Calculated properties

With rev-vdW-DF2, we obtain for W₂TeO₉ (P4/mmm) ((001)-plane biaxial strain: +2%) a density of states within about 0.4 eV of the Fermi level of 0.161 states/eV per atom. Calculations on B2 MnPd (Pm-3m) (+0.5% biaxial strain in the (001) plane) with GGA-PBEsol yield a density of states within about 0.4 eV of the Fermi level of 0.631 states/eV per atom, an energy relative to the unstrained cell of -1.818 meV/atom and a mean in-plane stress, positive in tension of -2.504 GPa. With GGA-PBEsol, we obtain for TaNb₄CrN₆ (P3m1) (+1.6% uniaxial strain parallel to [11-20]) a density of states within about 0.4 eV of the Fermi level of 0.307 states/eV per atom, an energy relative to the unstrained cell of 4.128 meV/atom and a uniaxial stress, positive in tension of 8.304 GPa. With GGA-PBE, we obtain for MnFe₂Ni₉ (P-3m1) a density of states within about 0.4 eV of the Fermi level of 0.776 states/eV per atom, a spin polarisation near the Fermi level of -38.21 % and a largest spin moment on one atom of 3.121 μB. With GGA-PBE, we obtain for TaNbC₂ (P-6) a density of states within about 0.4 eV of the Fermi level of 0.558 states/eV per atom. Calculations on TaMoO₄ (P2₁/c) with GGA-PBE yield a density of states within about 0.4 eV of the Fermi level of 0.280 states/eV per atom, a spin polarisation near the Fermi level of 31.71 % and a largest spin moment on one atom of 2.363 μB. Calculations on Nd₂V₂O₇ (Fd-3m) ((001)-plane biaxial strain: +3%) with GGA-PBEsol (remark: doubtful) yield a density of states within about 0.4 eV of the Fermi level of 1.344 states/eV per atom and an energy relative to the unstrained cell of 19.34 meV/atom. With r²SCAN, we obtain for ZrRu₆Si₆ (P6/mmm) a density of states within about 0.4 eV of the Fermi level of 0.708 states/eV per atom, a spin polarisation near the Fermi level of -8.32 % and a largest spin moment on one atom of 0.336 μB. Calculations on FeCl₂ (C2/m) ((001)-plane biaxial strain: +1.5%) with GGA-PBEsol (remark: not the ground state; doubtful) yield a density of states within about 0.4 eV of the Fermi level of 1.016 states/eV per atom. Calculations on Ta₄NbVC₂N₄ (P3m1) with GGA-PBEsol yield a density of states within about 0.4 eV of the Fermi level of 0.425 states/eV per atom. With GGA-PBEsol, we obtain for Pt₄B₃ (C2/c) a density of states within about 0.4 eV of the Fermi level of 0.232 states/eV per atom. With DFT-LDA, we obtain for As₂AlN₃ (R3) a density of states within about 0.4 eV of the Fermi level of 0.285 states/eV per atom. Calculations on HfW₂Ti₅C₈ (C2/m) with GGA-PBE yield a density of states within about 0.4 eV of the Fermi level of 0.277 states/eV per atom, a shear modulus (Hill average) of 199.1 GPa, a Young's modulus (Hill average) of 481.0 GPa, a Poisson's ratio (Hill average) of 0.208, a longitudinal speed of sound in a polycrystal of 7.883 km/s and a transverse speed of sound in a polycrystal of 4.786 km/s. Calculations on Al3B5As8 (Cm) with DFT-LDA yield a density of states within about 0.4 eV of the Fermi level of 0.125 states/eV per atom. Calculations on GeSi₅C₅Sn (P3m1) with GFN1-xTB (tight binding) yield a density of states within about 0.4 eV of the Fermi level of 0.076 states/eV per atom. With GFN1-xTB (tight binding), we obtain for Pt₅Se₄ (P2₁/c) ((001)-plane biaxial strain: -1.5%) a density of states within about 0.4 eV of the Fermi level of 0.408 states/eV per atom, an energy relative to the unstrained cell of 4.484 meV/atom and a mean in-plane stress, positive in tension of -2.709 GPa. With GGA-PBE, we obtain for Si₆C₅Ge (Cm) ((010)-plane biaxial strain: -4.5%) a density of states within about 0.4 eV of the Fermi level of 0.051 states/eV per atom. With PBE+D3(BJ), we obtain for Nb₃WSe₈ (Imm2) (remark: doubtful) a density of states within about 0.4 eV of the Fermi level of 0.591 states/eV per atom. Calculations on W₅MoN₆ (Imm2) with rSCAN yield a density of states within about 0.4 eV of the Fermi level of 0.388 states/eV per atom. With DFT-LDA, we obtain for NbMn₂Al (Fm-3m) (ferromagnetic order) a density of states within about 0.4 eV of the Fermi level of 0.831 states/eV per atom, a spin polarisation near the Fermi level of -66.07 % and a largest spin moment on one atom of 1.132 μB. Experimentally, Fe (γ, Fm-3m) has an ordered moment of 0.7 μB (for Fe, neutron diffraction). With DFT-LDA, we obtain for Fe (I4/mmm) (remark: doubtful) a density of states within about 0.4 eV of the Fermi level of 1.582 states/eV per atom and a largest spin moment on one atom of 0.000 μB. Calculations on TaWN₂ (Amm2) (using the TaNbN₂ cell parameters) with vdW-DF-cx yield a density of states within about 0.4 eV of the Fermi level of 0.393 states/eV per atom. With GGA-PBE, we obtain for TiCo₆Ge₃Si₃ (P3m1) ((0001)-plane biaxial strain: -3%) a density of states within about 0.4 eV of the Fermi level of 0.739 states/eV per atom, a spin polarisation near the Fermi level of -1.18 %, a largest spin moment on one atom of 0.338 μB, an energy relative to the unstrained cell of 26.18 meV/atom and a mean in-plane stress, positive in tension of -12.23 GPa. Calculations on HfZr₃Ti₂N₆ (Cm) ((001)-plane biaxial strain: -0.5%) with GGA-PBEsol yield a density of states within about 0.4 eV of the Fermi level of 0.371 states/eV per atom, an energy relative to the unstrained cell of 0.929 meV/atom and a mean in-plane stress, positive in tension of -2.778 GPa. In the lab, SrFeO2 (P4/mmm) shows an ordered moment of 3.6 μB (for Fe, at 10 K, by neutron diffraction, on a powder). With PBE+U, we obtain for infinite-layer SrFeO₂ (ferromagnetic order) a density of states within about 0.4 eV of the Fermi level of 0.044 states/eV per atom, a spin polarisation near the Fermi level of 49.57 % and a largest spin moment on one atom of 3.635 μB. Calculations on NbW₂MoSe₈ (Pmm2) with GFN1-xTB (tight binding) yield a density of states within about 0.4 eV of the Fermi level of 0.363 states/eV per atom, a shear modulus (Hill average) of 28.70 GPa, a Young's modulus (Hill average) of 72.42 GPa and a Poisson's ratio (Hill average) of 0.262. Calculations on Mo₆Co₇ (R-3m) with GGA-PBEsol yield a density of states within about 0.4 eV of the Fermi level of 1.177 states/eV per atom, a spin polarisation near the Fermi level of -4.88 % and a largest spin moment on one atom of 0.942 μB. With GGA-PBE, we obtain for MoReS2Te2 (Imm2) (+3% biaxial strain in the (001) plane, other dimensions held) (remark: doubtful) a density of states within about 0.4 eV of the Fermi level of 0.435 states/eV per atom. Calculations on TiV₃O₈ (Pmmm) with PW91 yield a density of states within about 0.4 eV of the Fermi level of 0.526 states/eV per atom, a spin polarisation near the Fermi level of 82.35 % and a largest spin moment on one atom of 1.049 μB. With GGA-PBE, we obtain for WMo₇N₈ (P-6m2) (remark: doubtful: the average over energy may be far from the value at the Fermi level itself, and can even change the other way) a density of states within about 0.4 eV of the Fermi level of 0.394 states/eV per atom. Calculations on NbSTe (P-3m1) (P3m1 order with 25% unlike pairs) with rev-vdW-DF2 yield a density of states within about 0.4 eV of the Fermi level of 0.675 states/eV per atom. With GGA-PBE, we obtain for ZrTa₅C₆ (C2/m) a density of states within about 0.4 eV of the Fermi level of 0.309 states/eV per atom.